Calculated properties

Crystal	Symmetry	Case	Theory	Remark	Result	experiment
Ba₂IrO₄	I4/mmm	-	LDA	without LO-TO splitting	highest zone-center phonon frequency 628 cm⁻¹	-
W2O3Se3	Cmmm	-	PET-OMAD-S (machine-learned potential)	without LO-TO splitting	highest zone-center phonon frequency 709 cm⁻¹	-
zircon-type LuVO4	I41/amd	-	PBE	-	volume 13.2 Å³ per atom	volume = 12.80 Å³/atom (298 K, diffraction)
In5Ga3Te3Se5	Cm	-3% uniaxial strain along [010], other dimensions held	PBE+D3(BJ)	-	hole mass (harmonic mean over directions) 0.126 m_e; energy relative to the unstrained cell 5.914 meV/atom; uniaxial stress, positive in tension -2.144 GPa	-
trigonal tellurium	P3₁21	-	PBE+SOC	-	lowest optical phonon at the zone centre (negative if imaginary) 80.21 cm⁻¹	-
ZrNi₄Zn	F-43m	-	PBE	-	density of states within about 0.2 eV of the Fermi level 0.615 states/eV per atom	-
Pd₂Au₃Ag	C2/m	+1% isotropic strain within the (001) plane	SevenNet-l3i5 (machine-learned potential)	-	energy relative to the unstrained cell 1.674 meV/atom; mean in-plane stress, positive in tension 1.535 GPa	-
FeAlTiO₅	Cmc2₁	-	PBE+U	-	largest spin moment on one atom 4.310 μB	-
Cs2Mg2SbBi	P4mm	-	PBEsol+D3	-	volume 35.3 Å³ per atom	-
B31 nickel monosilicide	-	+2.4% isotropic strain within the (100) plane	PBE	-	volume 12.6 Å³ per atom	unstrained NiSi (Pnma): volume = 12.15 Å³/atom (diffraction)
cubic perovskite BTO	-	-	AM05	doubtful	hole mass (harmonic mean over directions) 1.116 m_e	-
TaNbO₅	Pm	+2.4% biaxial strain parallel to (010), zero out-of-plane strain	PBE	doubtful	hole mass (harmonic mean over directions) 2.190 m_e	-
Cr3MoO12	I4mm	at 6 GPa	vdW-DF-cx	doubtful	volume 12.4 Å³ per atom	-
wurtzite indium antimonide	P6₃mc	-	PBE	-	lowest optical phonon at the zone centre (negative if imaginary) 29.07 cm⁻¹	-
GeSb₂S₄	-	two-dimensional structure, fixed GeSb₂Se₄ cell	PW91	doubtful	work function 5.31 eV	-
Cr₂Si	P-3m1	-	PBEsol	doubtful	net magnetic moment 0.63 μB per atom	-
ZrMo₂Nb₂N₅	Imm2	-	PET-OMat-S (machine-learned potential)	-	volume 11.0 Å³ per atom	-
baddeleyite titanium dioxide	-	-	r2SCAN	-	mean distance from the Ti site to its 7 nearest neighbours 2.027 Å	-
HgZn3Se2Te2	P3m1	+1.5% biaxial strain in the (0001) plane	PBEsol+D3(BJ)	-	volume 27.1 Å³ per atom	-
orthorhombic tungsten phosphide	-	-	r²SCAN+SOC	-	theoretical band gap 0.00 eV	band gap = 0 eV (B31, a metal, no gap)
α-quartz SiO2	P3221	+2.4% biaxial strain in the (10-10) plane, other dimensions held	AM05	-	theoretical band gap 5.46 eV	unstrained SiO2 (hexagonal, P3121): band gap = 8.9 eV (direct)
rock-salt CdS	Fm-3m	-	PBEsol	-	density 6.117 g/cm³; mean distance to the nearest neighbour 2.697 Å; lattice constant a 5.393 Å; mean distance from the S site to its 6 nearest neighbours 2.697 Å	a = 5.464 Å (powder); CdS (phase not stated): density = 4.82 g/cm³ (single crystal, hexagonal, class 6mm)
cubic perovskite CsHgCl₃	-	-1.5% uniaxial strain parallel to [110]	MACE-MPA-0 (machine-learned potential)	without LO-TO splitting	highest zone-center phonon frequency 196 cm⁻¹	-
Sc₂AgSn	F-43m	-	MACE-MPA-0 (machine-learned potential)	-	lowest optical phonon at the zone centre (negative if imaginary) 59.99 cm⁻¹	-
Pb₂Cd₂SnSe₅	R3m	-	r2SCAN	-	formation energy -0.60 eV per atom	-
Nb5As6	P63/mcm	-	PET-OMat-S (machine-learned potential)	-	volume 19.1 Å³ per atom	-
PdTeSe	P3m1	+3% biaxial strain in the (0001) plane, other dimensions held	rSCAN	-	density of states within about 0.2 eV of the Fermi level 0.420 states/eV per atom	-
Ba₂TiSnO₆	P4/mmm	+3% uniaxial strain parallel to [100]	PBEsol	-	volume 13.6 Å³ per atom	-
In₂Ga₃B₃N₈	Pm	-	LDA	-	hole mass (harmonic mean over directions) 0.611 m_e	-
η2-AlCu	C2/m	-	PBE	-	density of states within about 0.2 eV of the Fermi level 0.194 states/eV per atom	-
Ni3Cu3Al2	P-4m2	-1% biaxial strain in the (110) plane	PET-OMat-S (machine-learned potential)	-	volume 11.6 Å³ per atom	-
Ge3Si3N8	P-6	-0.8% biaxial strain in the (0001) plane	HSE06@PBE	-	theoretical smallest direct gap 4.903 eV	-